With DFT-PBE, we obtain for Au1 Mn1 Si1 in F-43m, cubic a bulk modulus K of 109 GPa.
With DFT-PBEsol, we obtain for Al1 As1 In2 P2 in P3m1, trigonal a bulk modulus K of 68 GPa.
With SevenNet-0 (machine-learned potential), we obtain for spinel zinc indate a bulk modulus K of 135 GPa.
Calculations on Cd6S5Se in P3m1 with PET-MAD-S 1.6+D3(BJ) (machine-learned potential) yield a bulk modulus K of 60 GPa.
With DFT-PBEsol, we obtain for SiO2 (silica) in Ima2, orthorhombic a bulk modulus K of 26 GPa. When SiO2 (amorphous, fused silica) is measured, the bulk modulus is 36.6 GPa.
Calculations on C1 N1 Nb1 Ta1 in P-6, hexagonal with MACE-MPA-0 (machine-learned potential) yield a bulk modulus K of 271 GPa.
Calculations on CdHgS2 in P-4m2 with PET-OMat-S (machine-learned potential) yield a bulk modulus K of 51 GPa.
Calculations on MoSnTe4 in P3m1 with rev-vdW-DF2 yield a bulk modulus K of 27 GPa.
With PET-OMAD-S (machine-learned potential), we obtain for Ga6P3As2Sb in P3m1 a bulk modulus K of 66 GPa.
With DFT-PBE, we obtain for LaB6 in Pm-3m a bulk modulus K of 175 GPa. In the lab, LaB6 (Pm-3m) shows a bulk modulus of 164 GPa (CaB6 type).
Calculations on Ca3 O4 V1 in Pm-3m, cubic with DFT-r2SCAN yield a bulk modulus K of 130 GPa.
Calculations on O1 Rb2 S3 Y2 in Pm, monoclinic with MACE-MPA-0 (machine-learned potential) yield a bulk modulus K of 39 GPa.
With DFT (LDA), we obtain for SnGe3SSe3 in Pm a bulk modulus K of 42 GPa.
Calculations on hexagonal-diamond germanium in P63/mmc, hexagonal with DFT-PBE yield a bulk modulus K of 59 GPa. As measured, Ge (4-coordinated, Fd-3m) has a bulk modulus of 75 GPa.
With MACE-MPA-0 (machine-learned potential), we obtain for pyrochlore Lu2Ti2O7 in Fd-3m a bulk modulus K of 197 GPa.
With PET-OMAD-S+D3(BJ) (machine-learned potential), we obtain for Ga1 N2 Y1 in R-3m, rhombohedral (remark: doubtful: the cell is unstable against strain in DFT) a bulk modulus K of 181 GPa.
Calculations on rock-salt TiC in Fm-3m with GFN1-xTB (tight binding) yield a bulk modulus K of 273 GPa. In experiments on TiC (Fm-3m), the bulk modulus is 241 GPa (single crystal, 298 K).
With DFT-PBEsol, we obtain for naquite (iron monosilicide) a bulk modulus K of 240 GPa. As measured, it has a bulk modulus of 176 GPa (B20, single crystal, single-crystal X-ray diffraction).
With DFT (LDA), we obtain for ordered InP0.25Sb0.75 in P-4m2, tetragonal a bulk modulus K of 51 GPa.
With DFT-r2SCAN, we obtain for Heusler Co2MnSi in Fm-3m (on the lattice of Co2MnGa) a bulk modulus K of 186 GPa.
With MACE-MPA-0 (machine-learned potential), we obtain for S4 Si1 Tl2 Zn1 in C2/m, monoclinic a bulk modulus K of 27 GPa.
Calculations on Y2Sc5AlN8 in P4/mmm with DFT-r2SCAN yield a bulk modulus K of 200 GPa.
With Stillinger-Weber (force field), we obtain for ordered Hg0.5Zn0.5S0.375Te0.625 in P3m1, trigonal a bulk modulus K of 62 GPa.
Calculations on Al1 Mo3 Nb3 Rh1 in Pmm2, orthorhombic with PET-OMat-S (machine-learned potential) yield a bulk modulus K of 200 GPa.